Task: estimate the PET-OMat-S (machine-learned potential) result for CaGa2(11-20) surface (#194) (film 9.0 angstroms in thickness).
Answer: specific surface energy 0.9 J m⁻²

Task: estimate the MACE-MPA-0 (machine-learned potential) result for AsGaInP(11-20) surface (#160) (film 6.2 angstroms in thickness).
Answer: specific surface energy 0.6 J m⁻²

Q: What does HSE06@PBE give for Cd3SeTe2 (#156)?
A: The theoretical largest E_g near the Fermi energy is 1.024 eV and the theoretical E_LUMO − E_HOMO is 1.024 eV.

Task: estimate the PBE+D3(BJ) result for Bi2S3Sb2Te3 (#8).
Answer: formation enthalpy -0.3 eV/atom

Task: estimate the DFT-PBE result for fct FePt(110) surface (film 5.7 angstroms in thickness).
Answer: magnetization M 1.8 μB per atom

Task: estimate the rigid-ion Morse (force field) result for MgO6Zn5 (#157) (remark: without LO-TO splitting).
Answer: highest optical phonon frequency at Γ 653 cm^-1

Q: What does RPBE give for h-BN-type MgO(10-10) surface (film 9.1 angstroms in thickness)?
A: The electron affinity is 2.0 eV.
Measurements on MgO (Fm-3m) find an electron affinity of 1 eV.

Task: estimate the DFT-PBE result for Ag substituting for Pt (next to 4 Bi, 3 Lu and 1 Sc) in LuScPt2Bi2 (R3m) (1 in 8) (remark: doubtful).
Answer: mean density of states in a window of roughly ±0.4 eV centred on E_F 0.204 states/eV per atom

Task: estimate the PET-MAD-S 1.6 (machine-learned potential) result for B2C2Y (#127).
Answer: bulk modulus K 178 GPa
As measured, B2C2Y (P4/mbm) has a bulk modulus of 116 GPa (polycrystal).

Q: What does DFT-PBEsol give for Ca3Ag3P2As (P-62m)?
A: The atomic volume is 20 Å3/atom.

Q: What does DFT-PBE give for monoclinic Ga2Se3(010) surface (film 5.8 angstroms in thickness)?
A: The VBM depth below vacuum is 5.5 eV.

Q: What does DFT-PBE give for Ca2O4Pb(010) surface (#55) (film 9.7 angstroms in thickness) (remark: doubtful: it includes the strain energy of another functional's geometry)?
A: The specific surface energy is 1.1 J m⁻².

Task: estimate the DFT-PBEsol result for ordered In0.2Ga0.8Sb(11-20) surface (#160) (film 8.8 angstroms in thickness).
Answer: VBM depth below vacuum 4.6 eV

Task: estimate the DFT-PBE result for nitrogen incorporated on the oxygen sublattice (1-fold site) in tetragonal O3PbTi (8.33% N doping, +0.5% biaxial strain in the (001) plane).
Answer: lattice parameter a 3.861 angstrom, c 4.670 angstrom, average distance from the dopant atom to the nearest neighboring atom 1.827 angstrom and relative change in volume per atom -1.114 %

Q: What does PET-OMat-S (machine-learned potential) give for ClPRb4(100) surface (#31) (film 5.3 angstroms in thickness)?
A: The specific surface energy is 0.1 J m⁻².

Task: estimate the PBE0+D3(BJ) result for Al4La3O12Y (#229) (remark: doubtful: it includes the strain energy of another functional's geometry).
Answer: mixing energy relative to LaAlO3 and YAlO3 in the Pm-3m structure 3.950 meV per atom

Task: estimate the DFT-PBE result for ordered In0.2Al0.8Sb(11-20) surface (#160) (film 8.9 angstroms in thickness).
Answer: specific surface energy 0.5 J m⁻²

Task: estimate the rVV10 result for a nanosheet of CdI2-type Cl2Mg (3-layer-thick film).
Answer: cleavage energy 0.2 J m⁻²

Q: What does DFT (LDA) give for BiSe4Ta (#8) (remark: doubtful: it includes the strain energy of another functional's geometry)?
A: The formation enthalpy is -0.4 eV/atom.

Q: What does DFT-PBE give for ZnHgSTe (R3m)?
A: The lattice parameter a is 4.316 angstrom and the c is 20.93 angstrom.

Q: What does DFT (LDA) give for a (10-10) slab of AlAs (thickness ≈ 14 Å, N substituted for the outermost As)?
A: The theoretical band gap is 0.9 eV.

Q: What does DFT-r2SCAN give for manganese incorporated on the lithium sublattice in β-GaLiO2 (sublattice concentration 1/8) (remark: doubtful: the moment doesn't fit the electron count, so bands are partly filled on this k-mesh)?
A: The total magnetic moment per cell is 5.037 Bohr magnetons and the largest local magnetic moment (spin contribution) is 4.468 Bohr magnetons.

Task: estimate the DFT-PBEsol result for a neutral lutetium antisite on the silver site in AgBi2IrLu2 (#160) (periodic cell with 24 atoms) (remark: doubtful: the average over energy may be far from the value at the Fermi level itself, and can even change the other way).
Answer: mean density of states in a window of roughly ±0.4 eV centred on E_F 0.290 states/eV per atom

Task: estimate the DFT-PBEsol result for the neutral oxygen vacancy (3-fold site) in Al2GaInO6 (#146) (periodic cell with 40 atoms).
Answer: mean outward relaxation of the nearest neighbours around the defect -0.050 angstrom and largest displacement of a host atom 0.379 angstrom